{"compound": "AlB2-type ZrB2", "method": "BLYP", "cell volume per atom [Å³/atom]": 10.6, "experiment": "volume 10.18 Å³/atom (diffraction)"}
{"compound": "FeBr2", "space_group": "P-3m1", "method": "rev-vdW-DF2", "cell volume per atom [Å³/atom]": 24.1, "experiment": "volume 25.63 Å³/atom (293 K, diffraction)"}
{"compound": "BiTeCl", "space_group": "P63mc", "method": "rVV10", "cell volume per atom [Å³/atom]": 33.7}
{"compound": "antifluorite K2O", "space_group": "Fm-3m", "method": "DFT-PBEsol", "cell volume per atom [Å³/atom]": 21.2, "experiment": "volume 22.22 Å³/atom (diffraction)"}
{"compound": "TaCl4", "space_group": "C2/m", "method": "MS2", "cell volume per atom [Å³/atom]": 27.5, "experiment": "volume 24.57 Å³/atom (diffraction)"}
{"compound": "CsBi4Te6", "space_group": "C2/m", "method": "RPBE", "remark": "it relaxed far from the starting structure", "cell volume per atom [Å³/atom]": 41.8, "experiment": "volume 36.49 Å³/atom (293 K, diffraction)"}
{"compound": "Ba8Sn4S15", "space_group": "Pca21", "method": "r2SCAN+D4", "cell volume per atom [Å³/atom]": 29.1}
{"compound": "hcp Os", "method": "vdW-DF3-opt2", "cell volume per atom [Å³/atom]": 14.1, "experiment": "volume 13.99 Å³/atom (diffraction)"}